At the DFT (r2SCAN) level, MgZnO2 (#33) shows a V/N of 11.8 Å^3/atom. According to DFT (PBEsol), Pd2In3 (#164) has a V/N of 19.6 Å^3/atom. According to r²SCAN+rVV10, KAgZnAs4 (#119) has a V/N of 25.3 Å^3/atom. According to r²SCAN+rVV10, Mg2NiSn (#216) has a V/N of 17.1 Å^3/atom. At the r²SCAN+rVV10 level, CsRbPdC2 (#31) shows a V/N of 27.3 Å^3/atom. According to r²SCAN+rVV10, LiBa4Nb3O12 (P63mc) has a V/N of 13.8 Å^3/atom. As measured, it has a volume of 13.91 Å³/atom (diffraction). At the DFT (r2SCAN) level, Ca2OsSiI (#160) shows a V/N of 25.8 Å^3/atom. According to r²SCAN+rVV10, RbLi4Sb4 (Immm) has a V/N of 24.0 Å^3/atom.